Formula  Symmetry  System  Functional  Remark  Calculated band gap [eV]  expt.
LaCoGe  P4/nmm  spins ferromagnetic  HSE06 hybrid DFT  -  0.00  -
C3H2F6O4S2  P21  at 4 GPa  HSE06+D3  -  7.14  -
Co5Pt2Pd  R3m  no spin  r2SCAN meta-GGA  -  0.00  -
CsH3Cd2S2O10  C2/m  on the lattice of CsH3Cu2S2O10  r²SCANh  -  4.95  -
O6PbSn2Sr  P4/nbm  -  GW (G0W0@HSE06)  -  3.82  -
HfSe3  Cmcm  -  HSE03  -  0.72  HfSe3 (P21/m): band gap = 1.02 eV
Ba2CdF2Se2  P-4m2  shear strain of +1.2% between the [100] and [001] directions  Hartree-Fock  -  9.26  -
ordered SrCd0.5Zn0.5OS  P3m1  keeping the Ba2CdZnO2S2 lattice  rVV10  -  1.51  -
Sb2Te3  R-3c  -2% uniaxial strain along [1-100]  r2SCAN meta-GGA  -  0.60  unstrained Sb2Te3 (tetradymite, R-3m): band gap = 0.3 eV (298 K)
CPbY3  Pm-3m  -  HSE06 hybrid DFT  -  0.00  -
As2SnTeSe4  P1  on the lattice of Sb2SnTeSe4  GW (G0W0@HSE06)  -  2.00  -
Al8Ge  I4/mmm  -  HSE06 hybrid DFT  -  0.00  -
Al4Ti5  P6_3/mcm  keeping the Zr5Al4 lattice  HSE06 hybrid DFT  -  0.00  -
BaVS3  Pm-3m  at 2 GPa  r2SCAN meta-GGA  -  0.00  -
C5FeO5  C2/c  at a pressure of 4 GPa  DD-r²SCANH  -  6.22  -
AsF6NS2  C2/m  at a pressure of 8 GPa  HSE06+D3  -  2.69  -
AlIr6Zn5  Immm  -  HSE06 hybrid DFT  -  0.00  -
C2SiTi3 MAX phase  -  shear strain of +2.25% between the [11-20] and [0001] directions  HSE06 hybrid DFT  -  0.00  unstrained C2SiTi3 (P63/mmc): band gap = 0 eV (a metal, no gap)
C8O4Te2  Pnnm  +1% biaxial strain in the (001) plane  DSH  -  2.77  -
Cd6HfO8  Fm-3m  at a pressure of 2 GPa  HSE12s  -  1.89  -
anticotunnite Li2O  -  uniaxial strain ε = -0.75% along [001]  r²SCAN-L  -  6.35  unstrained Li2O (Fm-3m): band gap = 8.0 eV
AlCuPt2W2  P2_1/m  -  DFT-LDA  -  0.00  -
CNbSiTi  R3m  -  r2SCAN meta-GGA  -  0.00  -
Ag3La4Pd  Pmm2  -  HISS+SOC  -  0.00  -
SO3  P21/c  -  DD-RSH-CAM  -  10.69  -
AgAuZn2  Fm-3m  -  WC  -  0.00  -
TiNb2Ru4Al  R3m  R3m order with 25% unlike pairs  HSE06 hybrid DFT  -  0.00  -
AgCs3K2Sb2  R-3m  (10-10) plane strained biaxially by -3.6%  evGW0@PBEsol  -  2.03  -
AlB2-type B2Mn  -  shear strain of +3.38% between the [1-100] and [0001] directions  HISS  -  0.00  unstrained B2Mn (P6/mmm): band gap = 0 eV (a metal, no gap)
Ge3In4PbTe4  Pm  biaxially strained by +2.25% in the (001) plane, cell otherwise fixed  HSE03  -  0.00  -
F6MoRb2  P-3m1  -  HSE12s  doubtful: the cells may be in different spin or electronic states, so their differences needn't come from the stated change  2.34  -
ordered Mg0.6Hg0.4S0.2Te0.8  R3m  under uniaxial strain of +3% in the [1-100] direction, other dimensions fixed  WC  -  0.44  -